GaS2Sb3Se2Te2 (space group Cm) by r2SCAN+D3(BJ) => mean atomic volume 27.1 Å³/atom
Lu2N4NbO2Ta (space group Pm) by HSE06 hybrid DFT => calculated lowest direct bandgap 3.623 eV
BiNbO4 (space group P2/c) by SevenNet-0 (machine-learned potential) => polycrystalline shear modulus in the Voigt-Reuss-Hill approximation 35.81 GPa, aggregate Young's modulus Y (VRH) 93.43 GPa, VRH Poisson's ratio 0.304, polycrystalline longitudinal elastic wave velocity vl 4.190 km/s, speed of sound (shear waves, polycrystal) 2.221 km/s, Debye temperature ΘD from the average sound velocity 307.0 K
Hg3PbSe3Te (space group Cm) by GGA-PBEsol => formation energy from the elements -0.20 eV atom⁻¹
Ti4Al3 (space group P6/mmm) by EAM (force field) (remark: doubtful: it relaxed to a cell whose proportions differ from the given one's by over 8%) => lowest optical phonon frequency at Γ (imaginary shown as negative) 141.6 cm^-1
LuTaN2O (space group P21/c), on the lattice of LaTaN2O by r2SCAN meta-GGA => CBM effective mass 0.61 m0
Co3CuRu3 (space group R3m) by GGA-PBEsol => unit-cell edge length a 2.579 Å, unit cell dimension c 43.51 Å, crystallographic density Dx 10.80 g/cc, mean NN distance 2.506 Å
CuIn2S4V (space group Amm2) by DFT-LDA => electronic density of states near the Fermi level (within about 0.2 eV) 0.396 states/eV per atom, spin polarization near EF 29.52 %, maximum local spin moment 1.427 Bohr magnetons
Co3GeMn2 (space group P-3m1), P = 6 GPa by r2SCAN meta-GGA => calculated band-gap energy 0.00 eV
LiIrS2 (space group P-3m1) by HISS => C13 40.68 GPa, C33 96.23 GPa, C44 30.59 GPa, VRH Poisson's ratio 0.265, polycrystalline longitudinal elastic wave velocity vl 4.654 km/s, speed of sound (shear waves, polycrystal) 2.632 km/s
Cl2Ti (space group Fmm2), (010) in-plane biaxial strain of +1%, no out-of-plane cell relaxation by HSE06+D3 => calculated lowest direct bandgap 1.529 eV, strain-induced change in total energy 1.468 meV atom⁻¹, half-trace of the in-plane stress tensor (compression negative) 1.790 GPa
C5H4Br2OS2 (space group C2/c), P = 3 GPa by HSE06+D3(BJ) => calculated lowest direct bandgap 3.276 eV, harmonic mean of the directional hole effective masses 0.795 m0
Au3CuS2 (space group I41/amd) by r2SCAN meta-GGA => CBM effective mass 0.20 m0
C14 Cr2Ti (space group P63/mmc) by r2SCAN meta-GGA => mean atomic volume 13.2 Å³/atom [experiment: volume 14.05 Å³/atom (diffraction)]
GeSc4Se3 (space group P2/c), biaxially strained by -3% in the (001) plane by r2SCAN meta-GGA => distance from Sc to its farthest first-shell neighbor 2.790 Å, εzz (z normal to the (001) plane) 2.609 %
MgCdS2 (space group Cm) by r2SCAN meta-GGA => mean atomic volume 24.0 Å³/atom
CoCu3Ni (space group Imm2), P = 20 GPa by EAM (force field) => mean atomic volume 10.4 Å³/atom
CaO3Zr (space group R-3c) by GGA-PBEsol => mean atomic volume 13.0 Å³/atom [experiment: CaO3Zr (Pm-3m): volume 12.99 Å³/atom (diffraction)]
MoPt2Se6 (space group C2/m) by r2SCAN+rVV10 => formation energy from the elements -0.40 eV atom⁻¹
Au2Cu4Sn3 (space group C2/m) by PET-OMAD-S (machine-learned potential) => polycrystalline shear modulus in the Voigt-Reuss-Hill approximation 26.45 GPa, aggregate Young's modulus Y (VRH) 72.47 GPa, VRH Poisson's ratio 0.370, polycrystalline longitudinal elastic wave velocity vl 3.472 km/s, speed of sound (shear waves, polycrystal) 1.576 km/s, Debye temperature ΘD from the average sound velocity 204.1 K
BaCa5O6 (space group C2/m), biaxially strained by -1.5% in the (001) plane by r2SCAN meta-GGA (remark: doubtful) => CBM effective mass 0.55 m0
Ag3CdTi4Zr4 (space group I4mm) by SOGGA => formation energy from the elements -0.07 eV atom⁻¹
NiPtSi4Zr2 (space group Pm) by r2SCAN meta-GGA => minimum first-shell coordination distance d_min of Ni 2.377 Å, distance from Ni to its farthest first-shell neighbor 2.514 Å
GaKSe2 (space group I-42d) by DD-r2SCANH => calculated band-gap energy 3.34 eV
IrV11 (space group Immm) by GGA-PBEsol => Debye temperature ΘD from the average sound velocity 398.7 K
CuMg4Pd3 (space group R-3m) by HSE06 hybrid DFT => mean atomic volume 15.9 Å³/atom
V2MoS2Se4 (space group P3m1) by DFT-LDA (remark: doubtful) => 589 nm reflectivity 39.87 %, RI at 589 nm 4.088, k (589 nm) 1.143, RI at 193 nm 1.331, k (193 nm) 1.745
Al4MnPd2 (space group R-3m), nonmagnetic calculation by r2SCAN meta-GGA (remark: doubtful: it includes the strain energy of another functional's geometry) => energy referenced to the solution from a ferromagnetic initial guess 630.2 meV per Mn atom
Al5AsGa3N7 (space group R3m) by HSE06 hybrid DFT => calculated band-gap energy 0.00 eV
CaO8S2Sr (space group R-3), +1.6% uniaxial strain parallel to [0001] by WC => harmonic mean of the directional hole effective masses 2.652 m0
CuPd2Sn4 (space group R-3m), (11-20) in-plane biaxial strain of +3%, no out-of-plane cell relaxation by r2SCAN meta-GGA => electronic density of states near the Fermi level (within about 0.2 eV) 0.384 states/eV per atom, strain-induced change in total energy 21.93 meV atom⁻¹, half-trace of the in-plane stress tensor (compression negative) 5.179 GPa
C6H11NO2 (space group P-1), +1.5% uniaxial strain along [010] by r2SCAN+D3(BJ)-ATM (remark: doubtful: a label or description may not fit the structure that was computed) => harmonic mean of the directional hole effective masses 4.340 m0, applied uniaxial stress (σ > 0 for tension) 0.203 GPa